First-principles data

compound, symmetry, method, volume [Å³ per atom], lab value
Nb5V5Ge6, Amm2, r2SCAN meta-GGA, 15.3, -
V2I3Br, No. 12, r2SCAN+U+rVV10, 31.3, -
PrFeSb3, No. 57, r2SCAN meta-GGA, 25.2, "volume = 23.92 Å³/atom (298 K, diffraction)"
La2Ni4AsP3, No. 115, r2SCAN meta-GGA, 15.8, -
BaGaAs, P3m1, r2SCAN+rVV10, 28.1, -
K2Tl2IrO6, No. 12, r2SCAN meta-GGA, 16.2, -
SbAs2P, No. 99, r2SCAN meta-GGA, 22.1, -
K2PrNdSe4, No. 10, r2SCAN+rVV10, 30.7, -
Ca3Ga4Ge2, No. 189, r2SCAN meta-GGA, 21.2, -
C11H18Cl3N3O3, Pc, r2SCAN+rVV10, 9.7, -
Cs2FeF5, No. 123, r2SCAN+U, 21.9, -
ZrTi4Mn5, No. 123, r2SCAN meta-GGA, 15.2, -
Nb5RhIr4, No. 123, r2SCAN meta-GGA, 15.8, -
CuAgIn2, Imm2, r2SCAN meta-GGA, 19.6, -
Sr2Pd6PTe, No. 59, r2SCAN meta-GGA, 21.0, -
Mg3Ag2Ga4Al2, No. 164, r2SCAN meta-GGA, 18.8, -
NiPt3Cu12, No. 123, r2SCAN meta-GGA, 12.2, -
SrSn(PO4)2, C2/c, r2SCAN meta-GGA, 13.4, "volume = 13.23 Å³/atom (293 K, diffraction)"
LiGa4VO8, No. 12, r2SCAN+U, 9.9, -
Ni2Pd3O8, No. 12, r2SCAN+U, 10.9, -
AuSnF, No. 5, r2SCAN meta-GGA, 19.6, -
CeCdSn2, No. 123, r2SCAN meta-GGA, 25.8, -
CoHPO3·H2O, No. 29, r2SCAN+U+rVV10, 9.8, volume = 10.02 Å³/atom (diffraction)
C12H11NO3S2, No. 2, r2SCAN+rVV10, 9.7, -
ZrCu4Zn, No. 216, r2SCAN meta-GGA, 13.6, -
NaMnAs2O7, No. 5, r2SCAN+U, 12.2, -
C6H8O4Zn, No. 13, r2SCAN+rVV10, 9.0, "volume = 9.40 Å³/atom (123 K, diffraction)"
CsAuSb2, No. 12, r2SCAN+rVV10, 36.5, -
Eu2Ni2Br, P-6m2, r2SCAN meta-GGA, 23.6, -
Fr2GeF6, No. 164, r2SCAN meta-GGA, 19.3, -
La3Rh2B2P3, No. 139, r2SCAN meta-GGA, 19.5, -
ZrRh4Sn3, No. 139, r2SCAN meta-GGA, 17.0, -